- MgCr$_{2}$Se$_{4}$ [C2/m]: r2SCAN ΔH$_{f}$ -1.0 eV/atom
- Bi$_{3}$Te$_{2}$S [P$\bar{3}$m1]: vdW-DF-cx ρ 8.06 g/cm³, decomposition energy ΔE$_{d}$ (compound minus competing phases) 5 meV/atom, N(E$_{F}$) 0.04 per eV per atom; vs observed: density = 8.13 g/cm³ (sulphotsumoite, calculated from cell, X-ray)
- Sc3AgS [Pnma]: Boltzmann equation in the hybrid HSE06 proportion of lattice thermal conductivity due to interband phonon tunnelling at 300 K (Boltzmann transport, HSE06) 5.34 %, HSE06 average phonon linewidth-to-frequency ratio at 300 K 1.1 %
- AgBiO3 [R-3]: r2SCAN ΔH$_{f}$ -0.7 eV/atom
- Zr3Si [P42/n]: r2SCAN cell volume per atom 21 Å^3/atom
- NaCu$_{3}$F$_{7}$ [C2/c]: r2SCAN+U cell volume per atom 12 Å^3/atom; vs observed: volume = 12.06 Å³/atom (diffraction)
- CdGeAsP [I2$_{1}$2$_{1}$2$_{1}$]: r2SCAN high-frequency dielectric constant ε$_{∞}$ (r2SCAN) 12.39
- Sr$_{3}$Ta$_{6}$Si$_{4}$O$_{26}$ [P$\bar{6}$2m]: HSE06 magnetization M 0.0 μ_B/atom